Bi2In2As3Br3, neutral Br monovacancy (site 3 of 3) in a sheet, simulation box of 20 atoms
functional: r2SCAN
calculated widest gap near the Fermi level: 0.409 eV
calculated gap between filled and empty levels: 0.000 eV

ZnBi2SnO6 (No. 146), As at the Bi position (site 2 of 2), 1-in-8 replacement
functional: HSE06@PBE
calculated widest gap near the Fermi level: 4.349 eV
calculated gap between filled and empty levels: 4.349 eV

wurtzite ZnO, N at the O position, 12.5% N substitution
functional: HSE03
calculated widest gap near the Fermi level: 1.093 eV
calculated gap between filled and empty levels: 0.000 eV
largest spin moment on one atom: 0.470 μB
measured: undoped ZnO (P63mc): band gap = 3.2 eV (300 K)

In3P2As (No. 156)
functional: HSE06
calculated widest gap near the Fermi level: 1.044 eV
calculated gap between filled and empty levels: 1.044 eV

GeSiO4 (I-4), Ga substituting for Si, 1 in 5
functional: LDA
calculated widest gap near the Fermi level: 4.096 eV
calculated gap between filled and empty levels: 0.000 eV

In3Ga2AlN6 (No. 156)
functional: PW91
calculated widest gap near the Fermi level: 0.344 eV
calculated gap between filled and empty levels: 0.344 eV

MgZnO2 (No. 160)
functional: PBE
calculated widest gap near the Fermi level: 1.622 eV
calculated gap between filled and empty levels: 1.622 eV
measured: Mg0.5Zn0.5O (alloy): band gap = 4.5 eV (film, metastable solid solution)

SrMgSe2 (No. 166), Br at the Se position, -1.5% biaxial strain in the (0001) plane (cubic {111}), 25% Br substitution
functional: LDA
calculated widest gap near the Fermi level: 1.503 eV
calculated gap between filled and empty levels: 0.000 eV

SnSi11 (No. 8), neutral Si monovacancy (site 11 of 11), simulation box of 36 atoms
functional: PBEsol
calculated widest gap near the Fermi level: 0.246 eV
calculated gap between filled and empty levels: 0.246 eV

Pb7S5Te2 (P-1), Li substituting for Pb (next to 5 S and 1 Te), 1 in 14
functional: WC
calculated widest gap near the Fermi level: 0.359 eV
calculated gap between filled and empty levels: 0.000 eV

anti-CdCl2-type Cs2O (No. 166)
functional: r2SCAN+D4
calculated widest gap near the Fermi level: 1.402 eV
calculated gap between filled and empty levels: 1.402 eV
measured: band gap = 2.1 eV (n-type, approximate)

WMoS2Se2 (No. 156), neutral Mo antisite on the W site, simulation box of 24 atoms
functional: HSE06@PBE
calculated widest gap near the Fermi level: 1.203 eV
calculated gap between filled and empty levels: 1.203 eV
measured: WMoS2Se2 (alloy, P63/mmc): optical gap = 1.74 eV (nanostructure, UV-Vis absorbance)